{"compound": "monoclinic RhSb2", "space_group": "P21/c", "system": "uniaxial [100] strain of +1.2%", "method": "PET-MAD-S 1.6 (machine-learned potential)", "volume [Å3/atom]": 22.4, "experimental value": "unstrained RhSb2 (P21/c): volume 21.58 Å³/atom (diffraction)"}